Calculated properties

zinc blende copper(I) chloride [F-43m] | B3LYP | calculated E_g (direct) 2.833 eV [measured: band gap 3.42 eV (single crystal, direct)]
CoGe4Ni3 [Pm] | PBEsol | cell parameter a 5.311 Å | b 3.381 Å | c-axis lattice parameter 5.801 Å | density ρ 8.377 g cm⁻³ | nearest-neighbor distance averaged over all atoms 2.318 Å | conventional unit cell angle β 90.07 degrees
Pd12Sn3Sb [Pmm2], on the lattice of Cu12Sn3Sb | r²SCAN | nearest-neighbor distance averaged over all atoms 2.644 Å | avg. NN distance at the Pd site (12 neighbors) 2.719 Å
PtS4Sn [P2/m] | LDA | electron effective mass 0.45 m₀
6H-CdI2 [P3m1] | PBE+D3(BJ) | volume 35 A^3/atom [measured: CdI2 (R-3m): volume 35.47 Å³/atom (diffraction)]
SSeW [P-6m2] | GW (G₀W₀@PBE) (remark: doubtful) | calculated band-gap energy 1.2 eV [measured: SSeW (P3m1): optical gap 1.84 eV (film, 1 layer, photoluminescence band centre)]
tetragonal WO3 [P4/ncc] | PBE | cell parameter a 5.340 Å | c-axis lattice parameter 7.970 Å | density ρ 6.775 g cm⁻³ [measured: a = 5.288, c = 7.863 Å (diffraction); WO3 (monoclinic, P21/c): density 7.2 g/cm³]
ordered Hf0.5Ti0.5Se2 [P2_1/m], ordered, space group P21/m, 25% unlike pairs | SevenNet-0 (machine-learned potential) | enthalpy of formation -1.1 eV/atom
Al6GaP7 [Cm], (010) plane strained biaxially by -2% | MACE-MPA-0+D3(BJ) (machine-learned potential) | E_strain 9.329 meV per atom | avg. in-plane stress (+ = tension) -3.713 GPa
Mg4PbSiO8 [F-43m] | PBE0 | calculated E_g (direct) 4.138 eV
SbScSnTe4, two-dimensional (2D) nanosheet | PBEsol (remark: doubtful) | E_vac − E_VBM 5.6 eV
GaP3Sb2 [I-4m2] | PBEsol | enthalpy of formation 0.2 eV/atom
stannite CZTSe, (110) plane strained biaxially by -2.4% | PBEsol | cell parameter a 5.662 Å | c-axis lattice parameter 11.06 Å | density ρ 5.881 g cm⁻³ | nearest-neighbor distance averaged over all atoms 2.399 Å | distance from selenium to the closest atom in its first coordination shell 2.365 Å | maximum first-shell Se–neighbour separation r_max 2.583 Å [measured: unstrained Cu2ZnSnSe4 (stannite, I-42m): a = 5.684, c = 11.353 Å (XRD), density 5.67 g/cm³ (298 K)]
ordered Cd0.5Zn0.5O [P3m1], (0001) plane strained biaxially by +0.75% | PET-OMat-S+D3(BJ) (machine-learned potential) | E_strain 0.675 meV per atom | avg. in-plane stress (+ = tension) 0.999 GPa
L12 Pd3Fe [Pm-3m], -2.4% biaxial strain in the (001) plane | WC | electronic density of states near the Fermi level (within about 0.2 eV) 0.817 states/eV per atom | mean magnitude of the group velocity on the Fermi surface 3.139 10⁵ m/s | spin polarisation in the vicinity of the Fermi level -46.25 % | largest single-site spin moment (m_max) 3.301 μ_B [measured: unstrained Pd3Fe (ordered, Pm-3m): ordered moment 3.1 μB (for Fe)]
NiAs-type vanadium monosulfide [P6_3/mmc] | WC | electronic density of states near the Fermi level (within about 0.2 eV) 0.773 states/eV per atom | mean magnitude of the group velocity on the Fermi surface 3.456 10⁵ m/s
MnNiSSe [Pmc2_1] | PBEsol | electronic density of states near the Fermi level (within about 0.2 eV) 0.425 states/eV per atom | spin polarisation in the vicinity of the Fermi level 78.45 % | largest single-site spin moment (m_max) 3.342 μ_B
Ge2Ru2Th [I4/mmm] | r²SCAN | enthalpy of formation -0.7 eV/atom
ruthenium | PBE | B_0 318 GPa [measured: bulk modulus 320.8 GPa (298 K, isothermal)]
Zr2GeSiO8 [I-4] | PBE | density ρ 5.459 g cm⁻³ | nearest-neighbor distance averaged over all atoms 1.801 Å | cell parameter a 4.844 Å | c-axis lattice parameter 10.66 Å | mean first-shell distance at the Zr site 2.188 Å
γ-InSe [R3m], +1% uniaxial strain along [11-20] | PBE+D3(BJ) | E_strain 0.460 meV per atom | uniaxial normal stress (compression negative) 0.516 GPa
NiPd [Pm-3m], at 1.5 GPa | SevenNet-0 (machine-learned potential) | B_0 200 GPa
ordered In0.5Ga0.5P [Cm] | PBEsol | hole effective mass (harmonic mean over directions) 0.169 m₀
ordered Sn0.4Ge0.3Si0.3 [Imm2] | PBEsol (remark: doubtful) | electronic density of states near the Fermi level (within about 0.2 eV) 0.082 states/eV per atom